* Hg3Te2I2 in Cmm2: r²SCAN+rVV10 volume 37 Å³/atom [experiment: Hg3Te2I2 (C2/c): volume = 34.77 Å³/atom (diffraction)]
* LaTiRuO6 in P6322: r²SCAN+U formation energy -2.7 eV/atom
* Mg6Cd2SeS7 in P-4m2, (100) surface: DFT-r2SCAN surface energy 0.6 J/m2
* In6S7 in Pmmn: DFT-r2SCAN formation energy -0.7 eV/atom
* A15 Ta3Sb: DFT-PBEsol magnetic moment 0.0 μB/atom
* marokite-type Mn2MgO4: r²SCAN+U density 4.79 g/cm³, energy above competing phases 47 meV/atom
* AlNiBO4 in Pnma, no. 62, (112) slab: r²SCAN+U surface energy 1.6 J/m2
* ordered Hg0.5Zn0.5Se in P4_122, no. 91: DFT-HSE06 calculated least direct gap 2.06 eV
* Al3Zn5Ag3 in P3m1, no. 156: DFT-r2SCAN reflectance at 58.4 nm by TDDFT 3.5 %, reflectance at 30.4 nm by TDDFT 0.52 %, depth of absorption at 58.4 nm by TDDFT 16.1 nm, depth of absorption at 30.4 nm by TDDFT 18.2 nm
* KCr3S3 in P63/m: DFT-r2SCAN shear modulus 15 GPa, Young's modulus 37 GPa
* In2SiS in P3m1, no. 156: DFT-r2SCAN bulk modulus 53 GPa
* orpiment (As2S3): r²SCAN+rVV10 density 3.46 g/cm³, energy above competing phases -27 meV/atom, cohesive energy 3.24 eV/atom [experiment: density = 3.49 g/cm³ (orpiment, specific gravity); As2S3 (phase not stated): cohesive energy = 3.32 eV per atom (heats of formation)]
* Tl6Se3I in P2_1/m, no. 11: r²SCAN+rVV10 density 8.00 g/cm³, energy above competing phases 68 meV/atom, cohesive energy 2.78 eV/atom, states at Fermi level 0.36 per eV per atom
* AgTmTe2 in P3m1, no. 156, element: Te: r²SCAN+rVV10, harmonic lowest optical phonon at Γ (negative if imaginary) by r2SCAN 54 cm⁻¹, highest phonon at Γ without the LO shift by r2SCAN 163 cm⁻¹, lowest phonon among the waves that double the cell (negative if imaginary) by r2SCAN 14 cm⁻¹, most imaginary phonon (negative, or 0 if there is none) by r2SCAN 0 cm⁻¹, top of the phonon spectrum by r2SCAN 175 cm⁻¹, mean phonon frequency by r2SCAN 94 cm⁻¹
* Pb4AsSe3 in Pm-3m, no. 221: r²SCAN+rVV10 formation energy -0.5 eV/atom
* half-Heusler AgMgAs: Meep, on r²SCAN wire-grid extinction ratio at 365 nm 28.3 dB, wire-grid transmittance at 365 nm 63 %